DFT results

Compound; Symmetry; measured; Method; Result
Heusler Ru2MnSi; Fm-3m; a = 5.887 Å (powder); vdW-DF2; lattice constant a 6.040 Å
KB3O5; #14; -; vdW-DF-cx; "lattice constant a 9.301 Å; lattice constant b 6.675 Å; lattice constant c 21.118 Å; cell angle β 94.48 degrees"